Calculated properties

Crystal & Symmetry & Theory & Remark & Volume [Å3/atom] & measured \\
\hline
Y5Ru4Ga & P4/mmm & PET-OMAD-S (machine-learned potential) & - & 19.6 & - \\
UOs$_2$ & P6$_3$/mmc & r2SCAN & - & 17.4 & UOs2 (Fd-3m): volume 17.68 Å³/atom (diffraction) \\
Sr$_3$Co$_2$RhIr$_3$Ge$_6$ & F222 & PBEsol & - & 18.2 & - \\
La2GeI2 & C2/m & vdW-DF-C09 & - & 36.1 & La2GeI2 (P-3m1): volume 37.29 Å³/atom (diffraction) \\
β-gallium(III) selenide & - & PET-OMat-S+D3(BJ) (machine-learned potential) & - & 24.5 & volume 24.56 Å³/atom (diffraction) \\
Cs$_2$Ga$_2$P$_2$O & C2/m & WC & - & 24.3 & - \\
Cs2SnHg2Te4 & C2/m & PBEsol & - & 36.7 & - \\
K$_2$BC$_3$N$_3$ & Fdd2 & r2SCAN+rVV10 & - & 17.3 & - \\
LuGaO3 & R-3c & r2SCAN & - & 10.7 & - \\
ScGa$_2$AlN$_4$ & Ama2 & PBEsol & - & 11.8 & - \\
triclinic Cs2KRbIn4O4 & P1 & SOGGA & - & 25.0 & - \\
lead sesquioxide (Pb$_2$O$_3$) & R$\bar{3}$ & r2SCAN & doubtful: it relaxed to a cell whose proportions differ from the given one's by over 8% & 17.8 & Pb2O3 (P21/c): volume 15.28 Å³/atom (diffraction) \\